When γ-MoNi₃ is calculated with r2SCAN meta-GGA (remark: doubtful: it includes the strain energy of another functional's geometry), the E_form is -0.1 eV/atom.

When the Hf-Ir-In compound HfIrIn₅ (space group P4/mmm, tetragonal) is calculated with HSE06 hybrid DFT, the E_form is -0.2 eV/atom.

We ran r2SCAN meta-GGA on NbCo₃Si₅ (niobium cobalt silicide) (space group I4̄m2, tetragonal) and found that its E_form is -0.4 eV/atom.

We ran r2SCAN meta-GGA on the Ca-Au-Zn compound Ca₂AuZn₂ (space group Immm, orthorhombic) (remark: doubtful: it includes the strain energy of another functional's geometry) and found that its E_form is -0.5 eV/atom.

When InScSeTe₂ (space group R3̄m, rhombohedral) (R-3m order with 33% unlike pairs) is calculated with GAM (remark: doubtful: it includes the strain energy of another functional's geometry), the E_form is -0.4 eV/atom.

When BaCuLuS₂Se (space group Cmcm, orthorhombic) is calculated with r2SCAN meta-GGA, the E_form is -1.9 eV/atom.

When Ba2LiO2F (space group R-3m) is calculated with r²SCAN+rVV10, the E_form is -2.8 eV/atom.

We ran MACE-MPA-0 (machine-learned potential) on LuOSe₂Te (space group P4/nmm, tetragonal) and found that its E_form is -1.5 eV/atom.

We ran MS2 on CoAl (space group P213) (remark: doubtful: it includes the strain energy of another functional's geometry) and found that its E_form is -0.4 eV/atom. In experiments on CoAl (Pm-3m), the formation enthalpy is -108 kJ/mol (give or take 0.03, by calorimetry, though another measurement gave -0.694 eV).

We ran vdW-DF-cx on TaMo2Se2Te4 (space group P3m1) and found that its E_form is -0.4 eV/atom.

We ran HSE06 hybrid DFT on MnFeSi2 (space group Fm-3m) (remark: doubtful: it includes the strain energy of another functional's geometry) and found that its E_form is 0.3 eV/atom.

We ran MACE-MPA-0 (machine-learned potential) on GaN₄PZn₂ (space group I4̄, tetragonal) and found that its E_form is -0.5 eV/atom.